Simulation summary

PBEsol predicts that CdZn2S3 (Cc) (at 4 GPa) has a volume of 19.9 Å³/atom.
PBEsol predicts that ordered GaP₀.₇₅As₀.₂₅ (P3m1) has a volume of 20.7 Å³/atom.
HSE06 gives Li₂BiIO₆ (Fm-3m) a volume of 13.9 Å³/atom.
As measured, BaFeO3 (R3m) has a volume of 13.08 Å³/atom (293 K, diffraction). OFR2 predicts that cubic BaFeO3 (Pm-3m) has a volume of 11.8 Å³/atom.
r2SCAN predicts that FePdCu2 (P4mm) has a volume of 12.6 Å³/atom.
In experiments on AuO2F6 (P-1) at ambient pressure, the volume is 13.27 Å³/atom (diffraction). r2SCAN+rVV10 predicts that alpha-AuO₂F₆ (at p = 1 GPa) has a volume of 12.2 Å³/atom.
LDA predicts that LiZn₂GaAl (F222) has a volume of 16.5 Å³/atom.
PBEsol predicts that Zr₄Cu₃PdAl₄ (P2/m) has a volume of 16.1 Å³/atom.